Computed values

| crystal | space group | system | method | remark | result | experimental value |
|---|---|---|---|---|---|---|
| UPt2Si2 | P4/nmm | - | PBEsol | - | density of states within about 0.2 eV of the Fermi level 1.725 states/eV per atom; spin polarisation near the Fermi level 75.40 %; largest spin moment on one atom 1.873 μB | ordered moment 1.67 μB (for U) |
| V5CoSi2 | P-4m2 | - | MACE-MPA-0 (machine-learned potential) | - | volume 12 Å³ per atom | - |
| Hg3S2Se | R3m | - | Stillinger-Weber (force field) | - | elastic constant C44 20.00 GPa; Poisson's ratio (Hill average) 0.341; longitudinal speed of sound in a polycrystal 3.410 km/s; transverse speed of sound in a polycrystal 1.676 km/s; elastic Debye temperature 189.0 K | - |
| In3GaN2As2 | Pmm2 | - | r2SCAN | - | energy of formation -0.1 eV per atom | - |
| Hf5Ge3 | P6_3/mcm | -0.5% isotropic strain within the (0001) plane | PBEsol | - | volume 18 Å³ per atom | - |
| PbCd3S3Se | R3m | - | PBEsol | - | energy of formation -0.5 eV per atom | - |
| chalcopyrite AgAlSe2 | - | +0.5% isotropic strain within the (001) plane | SevenNet-l3i5 (machine-learned potential) | - | volume 25 Å³ per atom | unstrained AgAlSe2 (I-42d): volume 23.83 Å³/atom (diffraction) |
| W2Ru7Co | P3m1 | shear strain of +2.25% between the [1-100] and [0001] directions | r2SCAN | doubtful | energy relative to the unstrained cell 2.904 meV/atom; shear stress 2.981 GPa | - |
| Eu2NiHg10 | I4/mmm | - | PBE+U | - | largest spin moment on one atom 6.760 μB | - |
| Pt6CuSb | P4/mmm | P4/mmm site ordering, fraction of unlike pairs = 33% | MACE-MPA-0 (machine-learned potential) | - | energy relative to the Fm-3m order -3.040 meV/atom | - |
| PtAu4 | Immm | - | r²SCAN+rVV10 | - | calculated band gap 0.0 eV | - |
| C6H8N2O2 | P2_1/c | under 1.5 GPa | vdW-DF-cx | - | calculated band gap 2.1 eV | - |
| KHgCl3 | Pm-3m | - | PBEsol | - | volume 29 Å³ per atom | - |
| Ge5Si8C | R3m | -1% isotropic strain within the (0001) plane | r2SCAN | - | lattice constant a 3.774 Å; lattice constant c 65.78 Å; density 3.683 g/cm³; mean distance to the nearest neighbour 2.284 Å; shortest distance from Si to its first shell of neighbours 2.245 Å; longest distance from Si to its first shell of neighbours 2.396 Å | - |
| Bi3InS6 | R-3m | R-3m site ordering, fraction of unlike pairs = 17% | rev-vdW-DF2 | - | energy of formation -0.5 eV per atom | - |
| KNaSr2Cl6 | R3 | -1.6% isotropic strain within the (10-10) plane | OFR2 | - | calculated smallest direct gap 5.383 eV | - |